Calculated properties

We ran r²SCAN+rVV10 with HSE06 band edges on P-3m1 BaMg2P2(0001) on Pm-3m SrTiO3(110) and found that its valence offset (film less substrate) is 2.76 eV and its conduction offset (film less substrate) is 1.18 eV.
We ran r²SCAN+rVV10 on Pnma IrGe(001) on P42/nmc ZrO2(001) and found that its shortest distance across is 1.88 Å and its interface dipole is 0.129 eV.
We ran r²SCAN+D4 on BiGeTe$_3$ (#162) and found that its density is 6.40 g/cm³ and its energy above competing phases is -33 meV/atom.
When a (11-2) slab of W$_2$N$_3$ (#8) is calculated with r²SCAN, the surface energy is 2.31 J/m².
We ran HSE06 on MgB$_2$O$_4$ (#15) and found that its calculated least direct gap is 9.00 eV.
We ran r²SCAN+rVV10 with HSE06 band edges on Pmc21 AlGaN2(100) [wurtzite (11-20)] on P-4m2 AlGaAs2(112) [zincblende (110)] and found that its valence offset (film less substrate) is -1.82 eV and its conduction offset (film less substrate) is 0.814 eV.
When MgAu(110) on Mg(10-10) is calculated with r²SCAN+rVV10, the work of separation is 1.63 J/m², the shortest distance across is 2.64 Å and the contact potential is 0.490 eV.
When Sb(0001) on ThSiO$_4$(100) is calculated with r²SCAN+rVV10 (remark: this method failed a lab check: work of separation), the work of separation is 0.412 J/m².
When the 2D heterostructure phosphorene/ZrSSe is calculated with r²SCAN+rVV10 with HSE06 band edges (remark: this method failed a lab check: barrier for holes), the hole barrier from the lower sheet into the upper is -0.859 eV.
When Y$_3$Rh$_2$Cd$_3$ (#189) is calculated with r²SCAN, the volume is 22.4 Å³ per atom.
When CaNb$_2$O$_4$(100) on a GaAs(110) substrate is calculated with r²SCAN+rVV10 with HSE06 band edges, the valence offset (film less substrate) is 0.630 eV and the conduction offset (film less substrate) is 1.42 eV.
We ran r²SCAN with HSE06 band edges on Au on amorphous HfSiO4 (remark: a learned potential made the glass; doubtful) and found that its hole barrier is 3.78 eV.
When Sn(101) on NiB(010) is calculated with r²SCAN+rVV10, the work of separation is 1.77 J/m², the shortest distance across is 2.55 Å and the contact potential is -0.860 eV.
When rhombohedral LaAlO$_3$(01-12) on Na$_2$S$_5$(001), fit 3 is calculated with r²SCAN+rVV10, the shortest distance across is 1.62 Å.
When the 2D heterostructure PtTeSe/ZrSeS is calculated with r²SCAN+rVV10, the binding energy is 14.1 meV/Å², the spacing is 3.33 Å and the interface dipole is -0.0220 eV.
We ran r²SCAN+rVV10 on Pr$_2$O$_2$S(0001) on GaAs(111)A, fit 2 and found that its work of separation is 1.29 J/m², its shortest distance across is 2.01 Å and its interface dipole is -1.33 eV.
As measured, LiGeSe2 (P-1) has a band gap of 2.08 eV (UV-visible-NIR diffuse reflectance). We ran r²SCAN on LiGeSe$_2$ (#2) and found that its calculated band gap is 1.55 eV.
We ran r²SCAN+rVV10 on tetragonal YSi$_2$(001) on BeO(10-10) (remark: this method failed a lab check: work of separation) and found that its work of separation is 0.437 J/m².
We ran r²SCAN+rVV10 with HSE06 band edges on InP(110) on an As$_2$Se$_3$(010) substrate and found that its valence offset (film less substrate) is 0.251 eV and its conduction offset (film less substrate) is -0.332 eV.
We ran a dielectric-dependent hybrid + spin-orbit coupling on the LaScO$_3$/KTaO$_3$ interface, coherently strained to (001)-oriented LaScO$_3$ (remark: this method failed a lab check: barrier for electrons) and found that its electron barrier from the first layer into the second is -2.46 eV.
When R-3m NaInS2(10-14) on Fm-3m CaO(100) is calculated with r²SCAN+rVV10 with HSE06 band edges, the valence offset (film less substrate) is 0.378 eV and the conduction offset (film less substrate) is -2.13 eV.
When Fm-3m RbH(100) on Pm-3m BaSnO3(100), fit 2 is calculated with r²SCAN+rVV10 with HSE06 band edges, the valence offset (film less substrate) is -0.0562 eV and the conduction offset (film less substrate) is 1.26 eV.
We ran r²SCAN+rVV10 with HSE06 band edges on a Cu(100)/BeO(10-10) stack (remark: this method failed a lab check: a barrier's change between two metals on one substrate) and found that its electron barrier is 5.02 eV and its hole barrier is 4.57 eV.
When a ThRh$_3$(100)/AuBr(001) stack is calculated with r²SCAN+rVV10 with HSE06 band edges (remark: this method failed a lab check: a barrier's change between two metals on one substrate), the electron barrier is 1.54 eV and the hole barrier is 0.961 eV.